Calculated properties

Calculations on ordered In<sub>0.25</sub>Al<sub>0.75</sub>P<sub>0.75</sub>As<sub>0.25</sub> (P3m1, no. 156) with DFT-r2SCAN yield a lowest optical-branch frequency at the BZ center (negative for an imaginary mode) of 58.47 cm-1.

With DFT-r2SCAN, we obtain for Pb2CdSnTe4 (P4mm) (-0.8% biaxial strain in the (110) plane) a volume per atom of 32.2 Å³/atom.

With DFT-PBEsol, we obtain for ordered Ga<sub>0.125</sub>Al<sub>0.875</sub>N (Cmmm, no. 65) (biaxial ε<sub>∥</sub> = -2%, (001) plane) (remark: without LO-TO splitting) a highest optical phonon frequency at Γ of 806 cm-1.

With DFT-r2SCAN, we obtain for AlGa3S6 (P1) an average electronic part of the relative permittivity of 5.202 and a directionally averaged long-wavelength refractive index of 2.281.

Calculations on HgGaS<sub>2</sub> (I4/mcm, no. 140) with DFT-HSE06 yield a DOS near E<sub>F</sub> (about ±0.2 eV) of 0.250 states/eV per atom.

With DFT-PBEsol, we obtain for Ba<sub>2</sub>CaS<sub>3</sub> (P-3m1, no. 164) an E<sub>f</sub> of -2.13 eV per atom.

With HSE06+D3(BJ), we obtain for HfTe2S (P21/m) a volume per atom of 23.6 Å³/atom.

Calculations on ordered HfPtZn<sub>0.5</sub>Hg<sub>0.5</sub> (C2/m, no. 12) (biaxial ε<sub>∥</sub> = +0.8%, (001) plane) with DFT-HSE06 yield a calculated E<sub>g</sub> of 0.00 eV.

Calculations on TeSO6 (R-3) with GW (G₀W₀@HSE06) yield a calculated min. direct gap of 3.903 eV.

Calculations on ordered Cd<sub>2</sub>Sn<sub>0.5</sub>Ge<sub>0.5</sub>O<sub>4</sub> (C2/m, no. 12) with DFT-r2SCAN (remark: doubtful) yield a harmonic average of the effective mass of holes over crystal directions of 1.587 m_0.

Calculations on WC-type ZrS with PET-OMAD-S (machine-learned potential) yield a volume per atom of 17.3 Å³/atom. As measured, ZrS (P4/nmm) has a volume of 19.88 Å³/atom (diffraction).

With DFT-PBEsol, we obtain for Mn<sub>2</sub>OsSi (Pmmm, no. 47) (lattice fixed to that of Mn<sub>2</sub>FeSi) an average nearest-neighbor distance ⟨d<sub>NN</sub>⟩ of 2.386 Å and an average Os-site bond length (8 nearest neighbors) of 2.399 Å.

Calculations on c-BN (under uniaxial strain of +2.4% in the [001] direction, other dimensions fixed) with DFT-HSE06 yield a calculated min. direct gap of 10.31 eV. Experiment gives BN (hexagonal (layered), P63/mmc) a smallest direct gap of 6.42 eV (film, 300 K, photocurrent excitation spectroscopy).

With CHGNet 0.3.0 (machine-learned potential), we obtain for AlN (Fm-3m, no. 225) a volume per atom of 8.4 Å³/atom. Measurements on AlN (P63mc) find a volume of 10.43 Å³/atom (diffraction).

With MS1, we obtain for MoNbAl<sub>2</sub> (P4/mmm, no. 123) an E<sub>f</sub> of -0.20 eV per atom.

Calculations on VFe<sub>4</sub>Pd (F-43m, no. 216) (lattice fixed to that of NbFe<sub>4</sub>Pd) with WC (remark: doubtful) yield a net magnetic moment μ of 1.12 μB/atom.

Calculations on YInSb2S8 (C2/m) with SevenNet-l3i5+D3(BJ) (machine-learned potential) (remark: doubtful: it relaxed to a cell whose proportions differ from the given one's by over 8%) yield a modulus of rigidity (Hill average) of 20.24 GPa, an E<sub>VRH</sub> of 52.61 GPa, a highest phonon frequency at q = 0 for the cell used in the calculation of 310.6 cm-1, a formation energy referenced to the P2/m phases of InSbS<sub>4</sub> and YSbS<sub>4</sub> of 6.993 meV/atom and a Poisson's ratio (Hill) of 0.299.

Calculations on CGe<sub>2</sub>Si<sub>5</sub> (P3m1, no. 156) with GFN1-xTB (tight binding) (remark: without LO-TO splitting) yield a highest optical phonon frequency at Γ of 503 cm-1.

With DFT-PBEsol, we obtain for Ag<sub>2</sub>ZnPbS<sub>2</sub>Te<sub>2</sub> (Fmm2, no. 42) a volume per atom of 26.6 Å³/atom.

Calculations on Y<sub>2</sub>C<sub>3</sub>N<sub>6</sub> (C2/m, no. 12) (biaxial ε<sub>∥</sub> = -4.5%, (001) plane) with HISS yield a calculated E<sub>g</sub> of 3.90 eV.

Calculations on La<sub>3</sub>PdAl<sub>3</sub>Si<sub>2</sub> (P-62m, no. 189) with HSE03 yield a volume per atom of 22.1 Å³/atom.

Calculations on PdAu2Zn2 (R-3m) (-1.5% biaxial strain in the (0001) plane) with DFT-PBEsol yield a lowest optical-branch frequency at the BZ center (negative for an imaginary mode) of 101.9 cm-1.

With PBEsol+DMFT, we obtain for FeNi<sub>2</sub>S<sub>4</sub> (C2/m, no. 12) (lattice fixed to that of FeNi<sub>2</sub>Se<sub>4</sub>) a largest lasting magnetic moment of any d shell in the paramagnetic regime of 2.804 Bohr magnetons and a maximum instantaneous local moment of a d shell of 3.010 Bohr magnetons.

Calculations on ordered Ga<sub>0.4</sub>Al<sub>0.6</sub>N (Imm2, no. 44) (at 15 GPa) with DFT-HSE06 yield a calculated min. direct gap of 4.686 eV. When Ga0.4Al0.6N (alloy, P63mc) is measured, the band gap is 5.0 eV (film, 10 K, band-edge photoluminescence peak).